{"compound": "Ba₂HfTe₂Se₂", "space_group": "I4/mmm", "method": "r2SCAN+rVV10", "ΔEf [eV atom⁻¹]": -1.89}
{"compound": "AcS₃", "space_group": "P6₃/m", "system": "spin-unpolarized", "method": "r2SCAN", "ΔEf [eV atom⁻¹]": -1.17}
{"compound": "anti-CdI2-type Ta₂C", "method": "r2SCAN+rVV10", "V/N [Å^3/atom]": 13.7, "lab value": "volume = 13.77 Å³/atom (293 K, diffraction)"}
{"compound": "Cs₂BrClF₂", "space_group": "Cmmm", "method": "r2SCAN", "ρ_calc [g/cm3]": 3.88, "ΔE vs. competing phases [meV per atom]": 23, "E_coh [eV atom⁻¹]": 2.94}